DFT results

| Formula | Space group | experimental value | Theory | V/N [Å^3/atom] |
|---|---|---|---|---|
| In2Ga3BP6 | Pmm2 | - | GFN1-xTB (tight binding) | 21.6 |
| Y2PdCd | P4/mmm | - | r2SCAN | 23.7 |
| Cs₂RbInI₄ | P2/m | - | PET-OMat-S+D3(BJ) (machine-learned potential) | 50.7 |
| WC | Fm-3m | WC (P-6m2): volume = 10.38 Å³/atom (diffraction) | optB88-vdW | 10.7 |
| Sr₄Zn | Pm-3m | - | LDA | 44.4 |
| La2O3 | Pbcn | La2O3 (Ia-3): volume = 18.62 Å³/atom (diffraction) | SevenNet-l3i5 (machine-learned potential) | 17.4 |
| Lu4Pd3PtP4 | Fmm2 | - | SevenNet-0 (machine-learned potential) | 18.3 |
| MgZnGeO4 | Imma | - | WC | 10.4 |
| SrCaAsBr | R3m | - | mBEEF | 31.6 |
| Hg₃ZnSeTe₃ | Pmm2 | - | HISS | 31.4 |
| Zr₂Si | P6₃/mmc | Zr2Si (I4/mcm): volume = 19.39 Å³/atom (diffraction) | vdW-DF3-opt2 | 18.8 |
| SrAl₂S₄ | I422 | - | rev-vdW-DF2 | 23.4 |
| TiTa₂W₃ | Cmm2 | - | optB88-vdW | 16.8 |
| NbAu₄ | I4/m | - | PET-OMat-S (machine-learned potential) | 17.8 |
| Rb₂CdF₆ | Fm-3m | - | PBEsol | 17.7 |
| PbSnSSe | R3m | - | LDA | 25.2 |